Mn$_3$Fe$_2$VO$_8$ (R3m, No. 160) was studied in r²SCAN+U, where its site magnetic moment (max.) equals 4.06 μB, its μ$_{0M}$ equals 1.04 T and its magnetic energy difference ΔE = E$_{other}$ − E$_{FM}$ (lowest-energy other order) equals -112 meV per magnetic atom.

Within DFT-r2SCAN, GdNi (Pm$\bar{3}$m, No. 221) (remark: the magnetic order is undecided) is found to have a site magnetic moment (max.) of 7.09 μB, a μ$_{0M}$ of 0.00 T, an absolute value of the spin polarization at E$_F$ of 0.0 % and a magnetic energy difference ΔE = E$_{other}$ − E$_{FM}$ (lowest-energy other order) of -3 meV per magnetic atom. Experiment gives GdNi (Cmcm) a saturation moment per atom of 3.7 μB (bulk magnetization).

Within DFT-PBE, Cs$_2$CoSiO$_4$ (Cmc2$_1$, No. 36) is found to have a site magnetic moment (max.) of 2.29 μB, a μ$_{0M}$ of 0.00 T and a magnetic energy difference ΔE = E$_{other}$ − E$_{FM}$ (lowest-energy other order) of -8 meV per magnetic atom.

Li$_2$NpSi$_2$ (I4/mmm, No. 139) was studied in DFT-PBE, where its site magnetic moment (max.) equals 3.55 μB, its μ$_{0M}$ equals 0.53 T, its absolute value of the spin polarization at E$_F$ equals 63 % and its magnetic energy difference ΔE = E$_{other}$ − E$_{FM}$ (lowest-energy other order) equals 3 meV per magnetic atom.

Li3Co2RuO6 (C2/m) was studied in DFT-r2SCAN, where its site magnetic moment (max.) equals 0.62 μB, its μ$_{0M}$ equals 0.00 T and its magnetic energy difference ΔE = E$_{other}$ − E$_{FM}$ (lowest-energy other order) equals -4 meV per magnetic atom.

K$_2$Co$_2$O$_5$ (R32, No. 155) was studied in r²SCAN+U, where its site magnetic moment (max.) equals 2.79 μB, its μ$_{0M}$ equals 0.00 T and its magnetic energy difference ΔE = E$_{other}$ − E$_{FM}$ (lowest-energy other order) equals -440 meV per magnetic atom.

Within r²SCAN+U+rVV10, Cs$_2$TlCrCl$_6$ (Fm$\bar{3}$m, No. 225) is found to have a site magnetic moment (max.) of 2.77 μB, a μ$_{0M}$ of 0.00 T and a magnetic energy difference ΔE = E$_{other}$ − E$_{FM}$ (lowest-energy other order) of -5 meV per magnetic atom.

Within DFT-r2SCAN, KFe(CN)$_2$ (Cm, No. 8) (remark: the magnetic order is undecided) is found to have a site magnetic moment (max.) of 2.63 μB, a μ$_{0M}$ of 0.35 T and a magnetic energy difference ΔE = E$_{other}$ − E$_{FM}$ (lowest-energy other order) of 0.1 meV per magnetic atom.

FeRuSi (P3m1, No. 156) was studied in r²SCAN+rVV10, where its site magnetic moment (max.) equals 3.03 μB, its μ$_{0M}$ equals 0.00 T, its absolute value of the spin polarization at E$_F$ equals 0.0 % and its magnetic energy difference ΔE = E$_{other}$ − E$_{FM}$ (lowest-energy other order) equals -60 meV per magnetic atom.

Co$_2$VGe (Fm$\bar{3}$m, No. 225) was studied in DFT-r2SCAN, where its site magnetic moment (max.) equals 1.20 μB, its μ$_{0M}$ equals 0.75 T, its absolute value of the spin polarization at E$_F$ equals 100 % and its magnetic energy difference ΔE = E$_{other}$ − E$_{FM}$ (lowest-energy other order) equals 94 meV per magnetic atom.

Cs$_2$AgMoCl$_6$ (Fm$\bar{3}$m, No. 225) was studied in r²SCAN+U+rVV10, where its site magnetic moment (max.) equals 2.17 μB, its μ$_{0M}$ equals 0.00 T and its magnetic energy difference ΔE = E$_{other}$ − E$_{FM}$ (lowest-energy other order) equals -3 meV per magnetic atom.

Within DFT-r2SCAN, zincblende MnTe is found to have a site magnetic moment (max.) of 4.36 μB, a μ$_{0M}$ of 0.00 T and a magnetic energy difference ΔE = E$_{other}$ − E$_{FM}$ (lowest-energy other order) of -100 meV per magnetic atom. Measurements on MnTe (NiAs type, P63/mmc) find an ordered moment of 5 μB (for Mn).

Within r²SCAN+rVV10, CsLiMn$_2$Sb$_2$ (I4mm, No. 107) is found to have a site magnetic moment (max.) of 4.06 μB, a μ$_{0M}$ of 0.00 T and a magnetic energy difference ΔE = E$_{other}$ − E$_{FM}$ (lowest-energy other order) of -320.9 meV per magnetic atom.

Within DFT-r2SCAN, TiOF (P4/mmm, No. 123) (remark: the magnetic order is undecided) is found to have a site magnetic moment (max.) of 0.22 μB, a μ$_{0M}$ of 0.00 T, an absolute value of the spin polarization at E$_F$ of 0.0 % and a magnetic energy difference ΔE = E$_{other}$ − E$_{FM}$ (lowest-energy other order) of -2.1 meV per magnetic atom.

Within DFT-r2SCAN, GdS (Fm-3m) is found to have a site magnetic moment (max.) of 7.03 μB, a μ$_{0M}$ of 0.00 T, an absolute value of the spin polarization at E$_F$ of 0.0 % and a magnetic energy difference ΔE = E$_{other}$ − E$_{FM}$ (lowest-energy other order) of -52 meV per magnetic atom.

Within DFT-PBE, MnCoRhSi (F$\bar{4}$3m, No. 216) is found to have a site magnetic moment (max.) of 3.27 μB, a μ$_{0M}$ of 1.18 T, an absolute value of the spin polarization at E$_F$ of 100 % and a magnetic energy difference ΔE = E$_{other}$ − E$_{FM}$ (lowest-energy other order) of 150 meV per magnetic atom.

TiCl$_3$ (C2/m, No. 12) was studied in DFT-PBE, where its site magnetic moment (max.) equals 0.77 μB, its μ$_{0M}$ equals 0.11 T and its magnetic energy difference ΔE = E$_{other}$ − E$_{FM}$ (lowest-energy other order) equals 0.0 meV per magnetic atom.

Within r²SCAN+U, K$_2$CoO$_3$ (Cmcm, No. 63) is found to have a site magnetic moment (max.) of 2.85 μB, a μ$_{0M}$ of 0.00 T and a magnetic energy difference ΔE = E$_{other}$ − E$_{FM}$ (lowest-energy other order) of -327 meV per magnetic atom.

Within r²SCAN+rVV10, Zr2Mn4BeN2 (Ama2) is found to have a site magnetic moment (max.) of 3.67 μB, a μ$_{0M}$ of 0.04 T, an absolute value of the spin polarization at E$_F$ of 2 % and a magnetic energy difference ΔE = E$_{other}$ − E$_{FM}$ (lowest-energy other order) of -210 meV per magnetic atom.

Sr$_4$CuO$_5$ (P2$_1$/m, No. 11) was studied in DFT-r2SCAN, where its site magnetic moment (max.) equals 0.55 μB, its μ$_{0M}$ equals 0.00 T and its magnetic energy difference ΔE = E$_{other}$ − E$_{FM}$ (lowest-energy other order) equals -117 meV per magnetic atom.

FeBe$_3$ (P$\bar{4}$m2, No. 115) was studied in DFT-r2SCAN, where its site magnetic moment (max.) equals 2.39 μB, its μ$_{0M}$ equals 0.00 T, its absolute value of the spin polarization at E$_F$ equals 0.0 % and its magnetic energy difference ΔE = E$_{other}$ − E$_{FM}$ (lowest-energy other order) equals -15 meV per magnetic atom.

AlMoO$_3$ (R32, No. 155) was studied in r²SCAN+U, where its site magnetic moment (max.) equals 1.71 μB and its μ$_{0M}$ equals 0.68 T.

PbMn$_4$Fe$_3$O$_{12}$ (Im$\bar{3}$, No. 204) was studied in DFT-r2SCAN, where its site magnetic moment (max.) equals 3.65 μB, its μ$_{0M}$ equals 0.00 T, its absolute value of the spin polarization at E$_F$ equals 100 % and its magnetic energy difference ΔE = E$_{other}$ − E$_{FM}$ (lowest-energy other order) equals -87 meV per magnetic atom.

NpIrPtGaSi (P4/nmm, No. 129) was studied in DFT-r2SCAN, where its site magnetic moment (max.) equals 3.69 μB, its μ$_{0M}$ equals 0.00 T, its absolute value of the spin polarization at E$_F$ equals 0.0 % and its magnetic energy difference ΔE = E$_{other}$ − E$_{FM}$ (lowest-energy other order) equals -5 meV per magnetic atom.

Within DFT-r2SCAN, cubic perovskite CsEuF$_3$ (remark: the magnetic order is undecided) is found to have a site magnetic moment (max.) of 6.72 μB, a μ$_{0M}$ of 0.75 T, an absolute value of the spin polarization at E$_F$ of 91 % and a magnetic energy difference ΔE = E$_{other}$ − E$_{FM}$ (lowest-energy other order) of 2 meV per magnetic atom.

Fe$_3$InN (Pm$\bar{3}$m, No. 221) was studied in DFT-r2SCAN, where its site magnetic moment (max.) equals 2.29 μB, its μ$_{0M}$ equals 0.00 T, its absolute value of the spin polarization at E$_F$ equals 0.0 % and its magnetic energy difference ΔE = E$_{other}$ − E$_{FM}$ (lowest-energy other order) equals -14 meV per magnetic atom.

CaCoSi$_2$O$_6$ (C2/c, No. 15) was studied in DFT-PBE, where its site magnetic moment (max.) equals 2.52 μB, its μ$_{0M}$ equals 0.00 T and its magnetic energy difference ΔE = E$_{other}$ − E$_{FM}$ (lowest-energy other order) equals -5 meV per magnetic atom. Measurements on it find an ordered moment of 3.3 μB (for Co, neutron powder diffraction).

Within r²SCAN+U, Y$_3$CrO$_6$ (R$\bar{3}$, No. 148) (remark: the magnetic order is undecided) is found to have a site magnetic moment (max.) of 2.52 μB, a μ$_{0M}$ of 0.26 T and a magnetic energy difference ΔE = E$_{other}$ − E$_{FM}$ (lowest-energy other order) of 0.0 meV per magnetic atom.

Within DFT-PBE, CaFe$_2$Si$_2$ (I4/mmm, No. 139) is found to have a site magnetic moment (max.) of 0.85 μB, a μ$_{0M}$ of 0.25 T, an absolute value of the spin polarization at E$_F$ of 47 % and a magnetic energy difference ΔE = E$_{other}$ − E$_{FM}$ (lowest-energy other order) of 3 meV per magnetic atom.

Sr$_2$MgMn$_3$Sb$_4$ (C2, No. 5) was studied in DFT-r2SCAN, where its site magnetic moment (max.) equals 4.32 μB, its μ$_{0M}$ equals 0.00 T and its magnetic energy difference ΔE = E$_{other}$ − E$_{FM}$ (lowest-energy other order) equals -184 meV per magnetic atom.

Mn5Fe2ZnC2 (Immm) was studied in DFT-r2SCAN, where its site magnetic moment (max.) equals 3.16 μB, its μ$_{0M}$ equals 2.05 T, its absolute value of the spin polarization at E$_F$ equals 36 % and its magnetic energy difference ΔE = E$_{other}$ − E$_{FM}$ (lowest-energy other order) equals 5 meV per magnetic atom.

Within DFT-r2SCAN, FeReN$_2$ (P6$_3$/mmc, No. 194) is found to have a site magnetic moment (max.) of 3.16 μB, a μ$_{0M}$ of 0.99 T, an absolute value of the spin polarization at E$_F$ of 46 % and a magnetic energy difference ΔE = E$_{other}$ − E$_{FM}$ (lowest-energy other order) of 18.5 meV per magnetic atom.